InAl5P6 (Cm) by PET-OMat-S (machine-learned potential) => polycrystalline shear modulus in the Voigt-Reuss-Hill approximation 43.56 GPa, polycrystalline Young's modulus (Hill) 110.2 GPa, ν_H 0.265, H_V (empirical estimate) 6.577 GPa, polycrystalline longitudinal sound velocity 7.001 km/s, polycrystalline shear wave velocity 3.961 km/s
1T-hafnium diselenide (P-3m1) by r2SCAN+D3(BJ) => atomic volume 25 Å^3/atom
GeSi3 (Cm), +2% uniaxial strain along [001] by GGA-PBE => first-shell Ge bond distance (max.) 2.504 angstrom, average strain perpendicular to the loading direction -0.337 %
cubic tin(II) telluride, at 1.5 GPa by PBE0 (remark: doubtful: the cells may be in different spin or electronic states, so their differences needn't come from the stated change) => computed band gap 0.6 eV; vs measured: SnTe (Fm-3m) at ambient pressure: band gap = 0.2 eV
YScTaNbO8 (P2), uniaxial strain ε = -2.4% along [001] by PET-OMat-S (machine-learned potential) => atomic volume 12 Å^3/atom
Ba2SrTi3O9 (Cmmm), uniaxial strain ε = +0.8% along [100] by GGA-PBEsol => m_h* (harmonic average over directions) 1.186 m_e, E_strain 0.628 meV per atom, uniaxial normal stress (compression negative) 2.299 GPa
ZnMnSeTe (R-3m) by LDA => E_f -0.1 eV/atom
H4NF (P63mc), -0.5% biaxial strain in the (0001) plane by GGA-PBEsol (remark: doubtful) => m_h* (harmonic average over directions) 5.586 m_e
KLiCu2Te2 (P-3m1) by WC => conduction-band effective mass 0.13 m_e
Al2TaNbN4O2 (P1) by HSE06@PBE => computed band gap 4.3 eV
LiLaCdSb2 (Pmmm) by GGA-PBEsol => E_f -0.6 eV/atom
CdZnSe2 (P-4m2) by PET-OMAD-S (machine-learned potential) => E_f -0.6 eV/atom
GeSiO4 (F-43m) by SevenNet-l3i5 (machine-learned potential) => atomic volume 19 Å^3/atom
Lu2ScNb (Pmm2) by rVV10 (remark: doubtful: it includes the strain energy of another functional's geometry) => E_f 0.2 eV/atom
ScInAl2N4 (Pm) by GGA-PBEsol => atomic volume 12 Å^3/atom
CaZn3O4 (Amm2) by rigid-ion Morse (force field) => polycrystalline shear modulus in the Voigt-Reuss-Hill approximation 15.53 GPa, polycrystalline Young's modulus (Hill) 44.61 GPa, ν_H 0.436, polycrystalline longitudinal sound velocity 5.402 km/s, polycrystalline shear wave velocity 1.817 km/s, Debye characteristic temperature from elastic data 260.1 K
SnAs2Te4 (I-4m2), on the lattice of SnSb2Te4 by r²SCAN => density of electronic states g(E) within roughly 0.2 eV on either side of the Fermi level 0.673 states/eV per atom
MnFeCo3Pd3 (Pmmm), +4.5% shear strain between [100] and [001] by PET-OMat-S (machine-learned potential) => E_strain 8.816 meV per atom, σ_shear 4.796 GPa
Ti2CuAl (Cmmm), +1.2% uniaxial strain along [100] by GGA-PBEsol => atomic volume 15 Å^3/atom
ZrTiGe2S8 (Immm) by GGA-PBE => D_calc 3.583 g/cm^3, average nearest-neighbor distance ⟨d_NN⟩ 2.393 angstrom, unit cell dimension a 7.123 angstrom, unit cell dimension b 8.301 angstrom, cell length c 8.476 angstrom, mean distance d_avg of the 3 nearest atoms from the S site 2.465 angstrom
CoPdNi2Ge4 (Pm), under biaxial strain of -3.6% in the (001) plane, other dimensions fixed by GGA-PBE => density of electronic states g(E) within roughly 0.2 eV on either side of the Fermi level 0.304 states/eV per atom
ZrPtSe4 (P2/m), at 2 GPa by GFN1-xTB (tight binding) (remark: doubtful: it relaxed to a cell whose proportions differ from the given one's by over 8%) => atomic volume 21 Å^3/atom
PbCdSe2 (R-3m) by revPBE => m_h* (harmonic average over directions) 0.492 m_e, polycrystalline shear modulus in the Voigt-Reuss-Hill approximation 21.40 GPa, polycrystalline Young's modulus (Hill) 55.98 GPa, C11 76.62 GPa, C12 35.90 GPa
GST (Ge2Sb2Te5) (Cm) by LDA => atomic volume 29 Å^3/atom